PBE predicts that Ni3ZnB2 [C2/m] has a volume of 9.5 Å³/atom. In experiments on it, the volume is 9.49 Å³/atom (293 K, diffraction).
r²SCAN predicts that CrNi [P4/mmm] has a volume of 11.6 Å³/atom.
r²SCAN predicts that BaCdH4 [Cmc21] has a volume of 14.8 Å³/atom.
PBE predicts that YCl [R-3m] has a volume of 31.2 Å³/atom.
r²SCAN predicts that LaCo3B2 [P6/mmm] (ISPIN = 1) has a volume of 11.3 Å³/atom.
r2SCAN+U gives K2FeO3 [C2/c] a volume of 15.3 Å³/atom.
r²SCAN gives BaPr2Sc2O7 [P42/mnm] a volume of 14.4 Å³/atom.
PBE gives Hf5Os2Ir4Sn3 [R3m] a volume of 19.1 Å³/atom.
r2SCANh gives CsLi2As [R-3m] a volume of 27.4 Å³/atom.
r2SCAN+U predicts that Gd2U14O31 [Fmm2] has a volume of 14.0 Å³/atom.
PBE gives BiCuW2O8 [P-1] a volume of 13.9 Å³/atom. In the lab, BiCuW2O8 (P1) shows a volume of 13.12 Å³/atom (diffraction).
r²SCAN gives GdBiF6 [Pmc21] a volume of 13.0 Å³/atom.
r²SCAN predicts that CuReN2 [P-6m2] has a volume of 10.7 Å³/atom.
PBE predicts that ScNi2Si2 [I4/mmm] has a volume of 14.0 Å³/atom.
r²SCAN gives TiNiP [Pnma] a volume of 12.3 Å³/atom.
r²SCAN predicts that Hg5Ga2Si2Te11 [P1] has a volume of 34.3 Å³/atom.
r2SCAN+U gives trirutile-type Li2MoF6 [P42/mnm] a volume of 11.1 Å³/atom. In experiments on it, the volume is 11.21 Å³/atom (diffraction).
r²SCAN predicts that Ca2VO4 [Cmce] (ISPIN = 1) has a volume of 11.8 Å³/atom.
r2SCAN+rVV10 gives OsSbSe [P21/c] a volume of 20.0 Å³/atom.
PBE predicts that Pb2Sb4Te2Se3 [R-3m] has a volume of 31.3 Å³/atom.
PBE gives Li2CrMoF8 [Cmmm] a volume of 12.0 Å³/atom.
r²SCAN predicts that NaLi2 [P63/mmc] has a volume of 27.1 Å³/atom.
r²SCAN gives Mg2MnAs2 [Ibam] a volume of 19.6 Å³/atom.
r2SCAN+rVV10 gives Bi2SiO4Cl2 [C2/c] a volume of 17.4 Å³/atom.
HSE06 predicts that CuSe [C2/c] has a volume of 23.3 Å³/atom. In experiments on CuSe (P63/mmc), the volume is 19.31 Å³/atom (diffraction).
r2SCAN+rVV10 gives ReO3Cl [P21/c] a volume of 17.8 Å³/atom.
r²SCAN predicts that K11Sb4 [Pm-3m] has a volume of 40.1 Å³/atom.
r2SCAN+rVV10 predicts that NbSiSe4Br4 [P1] (no spin) has a volume of 30.3 Å³/atom.
PBE predicts that TiCl3 [C2/m] has a volume of 27.6 Å³/atom. Experiment gives it a volume of 23.39 Å³/atom (diffraction).
r²SCAN gives BaAgSb2 [P4/nmm] a volume of 31.2 Å³/atom.
r2SCANh predicts that Cs2ZnSiO4 [Imm2] has a volume of 21.4 Å³/atom.
r²SCAN gives WBe2C2 [P-3m1] a volume of 8.2 Å³/atom.